Computed values

Crystal	Symmetry	System	Functional	Remark	Result	observed
AuAlTe2	I-42d	-	WC	-	theoretical direct gap Eg,dir 0.212 eV	-
monoclinic ordered Mg0.125Zn0.875O	Cm	+1.6% (100) biaxial strain	DFT (PBEsol)	-	theoretical direct gap Eg,dir 0.910 eV	-
tetragonal K2CuAuCl6	I4/mmm	-	r2SCAN0	doubtful: the step to a band edge, which was taken from another method's bands, may not hold here	theoretical direct gap Eg,dir 1.706 eV	-
elpasolite Cs2NaYbCl6	-	-1.2% (001) biaxial strain	SOGGA11-X	4f levels left out	theoretical direct gap Eg,dir 8.468 eV	-
tetragonal ordered Mg0.5Cd0.5S	P4/mmm	-	hybrid DFT (HSE06)	-	theoretical direct gap Eg,dir 2.503 eV	-
rhombohedral Pb4CdS2Se3	R3m	-	DFT (r2SCAN)	-	theoretical direct gap Eg,dir 0.825 eV	-
tetragonal Lu2HfN2S2	I4/mmm	at the lattice parameters of Ce2HfN2S2	hybrid DFT (HSE06)	-	theoretical direct gap Eg,dir 1.963 eV	-
orthorhombic ordered SnPb3Se3Te0.5S0.5	Imm2	-	MS2	doubtful: the gap is so narrow that the bands may be crossed or inverted	theoretical direct gap Eg,dir 0.026 eV	-
monoclinic BiSeBr	P2_1/m	-	PBE0	-	theoretical direct gap Eg,dir 2.978 eV; median optical transition energy 5.520 eV	BiSeBr (Pnma): smallest direct gap = 1.54 eV (film, room-temperature photoluminescence peak)
rhombohedral CsRb2Ag3As2	R-3m	-	hybrid DFT (HSE06)	-	theoretical direct gap Eg,dir 2.048 eV; reciprocal of the direction-averaged inverse hole effective mass 0.824 m0	-
InB2P2Sb	P3m1	-	MS2	doubtful: the gap is so narrow that the bands may be crossed or inverted	theoretical direct gap Eg,dir 0.081 eV	-
monoclinic SrCa4MgS6	C2/m	-	hybrid DFT (HSE06)	-	theoretical direct gap Eg,dir 4.172 eV; median optical transition energy 7.739 eV	-
monoclinic C2H9N4O4Bi	Cc	-	optB88-vdW	-	theoretical direct gap Eg,dir 3.655 eV	-
monoclinic Lu2AlNbO7	Cm	-	HSE06@PBE	-	theoretical direct gap Eg,dir 6.350 eV	-
SiSeS	Pbcm	Pbcm order with 33% unlike pairs	DFT (LDA)	-	theoretical direct gap Eg,dir 2.444 eV	-
tetragonal ordered Mg1.5Zn0.5SnO3	P4mm	at a pressure of 3 GPa	DD-r2SCANH	-	theoretical direct gap Eg,dir 3.165 eV	-
CsRb2CdF5	Immm	-0.75% biaxial strain in the (100) plane	DFT (PBEsol)	-	theoretical direct gap Eg,dir 4.467 eV	-
monoclinic CH7N7O4	Pc	-0.75% (001) biaxial strain	HSE06+D3	-	theoretical direct gap Eg,dir 3.889 eV; strain energy Es 0.195 meV/atom; direction-averaged in-plane stress σip (positive for tension) -0.141 GPa	-
75R-SiC	-	-	hybrid DFT (HSE06)	-	theoretical direct gap Eg,dir 4.095 eV	SiC (3C, F-43m): smallest direct gap = 6.0 eV (298 K)
monoclinic In2ZrBr2I4	C2/m	-	revTPSS	-	theoretical direct gap Eg,dir 1.806 eV	-
rhombohedral C3H12GaN	R3m	at a pressure of 2 GPa	r2SCAN+D3(BJ)	-	theoretical direct gap Eg,dir 6.161 eV	-
triclinic C22H25Br2NO2S2Ge	P-1	-	RS-DDH	-	theoretical direct gap Eg,dir 3.491 eV	-
orthorhombic AlO	Imm2	at the lattice parameters of GaO	hybrid DFT (HSE06)	-	theoretical direct gap Eg,dir 3.679 eV; GH 50.32 GPa; aggregate Young's modulus Y (VRH) 127.3 GPa; isotropic Poisson ratio (VRH) 0.265; longitudinal acoustic velocity (polycrystalline average) 8.277 km/s; polycrystalline transverse sound velocity 4.679 km/s	-
rock-salt ZnO	-	uniaxially strained by +0.75% along [001]	WC	-	theoretical direct gap Eg,dir 2.189 eV	unstrained ZnO (P63mc): band gap = 3.2 eV (300 K)